Simulation summary

Calculations on ordered SrAl$_{0.5}$Ga$_{0.5}$Ge in Pmm2, no. 25 with TPSS yield a density of states within about 0.4 eV of the Fermi level of 0.406 states/eV per atom.

With vdW-DF, we obtain for the (10$\bar{1}$0) surface plane of cobalt nickel silicide (CoNi$_2$Si$_6$) in P$\bar{3}$m1, no. 164 (13.1 Å film) a work function of 4.69 eV.

Calculations on the (100) surface plane of AlB$_2$N$_2$P in Imm2, no. 44 (7.7 Å film) with DFT-r2SCAN yield a density of states within about 0.2 eV of the Fermi level of 0.120 states/eV per atom.

Calculations on the (110) surface of Ti2CN in P4/mmm (6.4 Å film) with DFT-PBE yield a density of states within about 0.2 eV of the Fermi level of 0.310 states/eV per atom.

With SevenNet-l3i5 (machine-learned potential), we obtain for the P$_{S}$ defect in ordered ZnS$_{0.5}$Te$_{0.5}$ in R3m, no. 160 (1 in 7) a substitution energy of 1.00 eV.

Calculations on a neutral S-on-Pt antisite (next to 2 S and 4 Se) in Pt2SSe3 in Cm (36-atom cell, from the pure elements) with PBE+D3(BJ) yield a formation energy of 1.66 eV.

With DFT (LDA), we obtain for the (11$\bar{2}$0) surface plane of ordered HgSe$_{0.5}$Te$_{0.5}$ in P3m1, no. 156 (4.4 Å film) an ionization potential of 5.43 eV.

Calculations on a (001) film of Mg2Zn (about 14 Å thick) with DFT-PBEsol yield a lattice constant a of 3.120 Å, a lattice constant b of 10.31 Å, a mean distance to the nearest neighbour of 2.764 Å and a height between the outermost atoms of 12.81 Å.

Calculations on aluminum indium phosphide (Al$_5$InP$_6$) in Cm, no. 8 with DFT-PBEsol yield a volume of 21.2 Å³/atom.

Experiment gives SrCu2O2 (I41/amd) a band gap of 3.2 eV (p-type). Calculations on the N$_{O}$ defect in strontium copper oxide (SrCu$_2$O$_2$) in I4$_1$/amd, no. 141 (25% N) with DFT-PBE yield a calculated widest gap near the Fermi level of 1.292 eV and a calculated gap between filled and empty levels of 0.000 eV.

Calculations on the V$_{Ge}^{0}$ defect in ordered MgGe$_{0.5}$Si$_{0.5}$O$_3$ in R3, no. 146 (40-atom cell) with DFT-PBEsol yield a mean outward shift of the defect site's first shell of neighbours of 0.192 Å and a largest shift of a host atom of 0.324 Å.

With DFT-PBE, we obtain for the (001) surface plane of MgGeO$_3$ in C2/m, no. 12 (11.9 Å film) an ionization potential of 7.13 eV.

With DFT-PBEsol, we obtain for the (10$\bar{1}$0) surface plane of gold copper antimonide (AuCuSb$_2$) in P$\bar{3}$m1, no. 164 (11.3 Å film) (remark: doubtful: it includes the strain energy of another functional's geometry) a surface energy of 0.56 J/m2.

With HSE06@PBE, we obtain for an isolated sheet of BiSbSeTe$_2$ in P2$_1$/m, no. 11 (2 layers) a calculated smallest direct gap of 0.806 eV.

Calculations on an isolated sheet of δ-GaSe in P6$_3$mc, no. 186 (1 layer) with DFT (LDA) (remark: doubtful: it includes the strain energy of another functional's geometry) yield a formation energy of -0.50 eV/atom.

Calculations on the (010) surface plane of ordered Zr$_{0.5}$Ti$_{0.5}$Si in Pmn2$_1$, no. 31 (6.7 Å film) with SevenNet-l3i5 (machine-learned potential) yield a surface energy of 2.20 J/m2.

With DFT-PBE, we obtain for niobium carbide (NbC) in I4/mmm, no. 139 (under +1.6% of biaxial strain in the (001) plane) a density of states within about 0.4 eV of the Fermi level of 0.375 states/eV per atom.

Calculations on the (110) surface of Heusler MnNi2Sb in Fm-3m (4.2 Å film) with PET-OMat-S (machine-learned potential) yield a surface energy of 0.95 J/m2.

With PBE+D3(BJ), we obtain for InGaSe2 in P-3m1 a calculated smallest direct gap of 0.409 eV.

Experimentally, AgInS2 (Pna21) has a volume of 24.22 Å³/atom (diffraction). Calculations on AgInS2 in Pna21 with MACE-MPA-0 (machine-learned potential) yield a volume of 25.5 Å³/atom.

With AM05, we obtain for PbSi$_4$Ge$_5$ in I$\bar{4}$m2, no. 119 (remark: doubtful) a density of states within about 0.2 eV of the Fermi level of 0.052 states/eV per atom.

With DFT-r2SCAN, we obtain for the As$_{S}$ defect in ordered ZnSe$_{0.5}$S$_{0.5}$ in P$\bar{4}$m2, no. 115 (1 in 8) a lattice constant a of 3.920 Å, a lattice constant c of 5.532 Å, a mean distance from the doped site to its 4 nearest neighbours of 2.390 Å and a change in volume per atom of 0.770 %.

Experiment gives RuO2 (P42/mnm) a work function of 5.1 eV. Calculations on the (001) surface plane of rutile-type RuO$_2$ (6.2 Å film) with DFT-PBE yield a work function of 4.36 eV.

As measured, YMn6Sn6 (P6/mmm) has an ordered moment of 2.15 μB (powder, for Mn, 2 K, neutron diffraction). Calculations on YMn6Sn6 in P6/mmm with DFT-PBE yield a density of states within about 0.4 eV of the Fermi level of 0.588 states/eV per atom, a spin polarisation near the Fermi level of -17.28 % and a largest spin moment on one atom of 2.353 μB.

With SCAN, we obtain for indium aluminum oxide (InAlO$_3$) in Cm, no. 8 (remark: doubtful: it includes the strain energy of another functional's geometry) a formation energy of -2.46 eV/atom.

Calculations on lanthanum iron silicide (LaFeSi) in P4/nmm, no. 129 with LAK yield a density of states within about 0.4 eV of the Fermi level of 0.790 states/eV per atom.

With DFT-PBE, we obtain for the (100) surface of Cu2Sb-type MnAlGe in P4/nmm (9.6 Å film) a magnetic moment of 0.74 μB/atom.

Calculations on the (11-20) surface of TaMoC2 in P-6m2 (5.9 Å film) with DFT-PBEsol yield a surface energy of 3.32 J/m2.

Calculations on ReWMoO9 in P2/m with MACE-MPA-0 (machine-learned potential) yield a bulk modulus of 157 GPa.

Experiment gives bulk MgTiO3 (R-3) a band gap of 3.7 eV (298 K). With DFT-PBEsol, we obtain for the (0001) surface plane of geikielite (MgTiO$_3$) in R$\bar{3}$, no. 148 (18.5 Å film) a calculated band gap of 3.60 eV.

With DFT-r2SCAN, we obtain for the (110) surface plane of half-Heusler TiCoSb (8.3 Å film) a calculated smallest direct gap of 0.380 eV.

Calculations on the Br$_{i}^{0}$ defect in KO$_3$Br in R3m, no. 160 (45-atom cell) with r²SCAN+D4 yield a calculated widest gap near the Fermi level of 2.955 eV and a calculated gap between filled and empty levels of 1.255 eV.